Compound  Space group  Theory  Shear modulus [GPa]  Young's modulus [GPa]  measured
cesium zinc oxide Cs2ZnO2  Ibam  r2SCAN+rVV10  9  24  -
AcSBr  P21/c  r2SCAN+rVV10  15  39  -
hafnium zirconium tin oxide HfZr3Sn4O12  Pc  DFT (r2SCAN)  35  84  -
Ni18Co5O24  P-3m1  r2SCAN+U  99  256  -
Li7AlNb2O10  P1  DFT (r2SCAN)  69  173  -
ZrO2 (zirconium dioxide)  R-3  DFT (r2SCAN)  58  151  ZrO2 (monoclinic, P21/c): shear modulus = 97 GPa (polycrystal, extrapolated to zero porosity); ZrO2 (phase not stated): Young's modulus = 200 GPa (ceramic, in tension)
intermetallic Cu3Sn  Pm-3m  DFT (r2SCAN)  46  122  Cu3Sn (Pmmn): shear modulus = 46.7 GPa (ultrasonic pulse-echo); Cu3Sn (phase not stated): Young's modulus = 141 GPa (intermetallic grain in 78Bi-14Cu-8Sn solder, nanoindentation)
Zr2GeO6  I41/a  DFT (r2SCAN)  68  185  -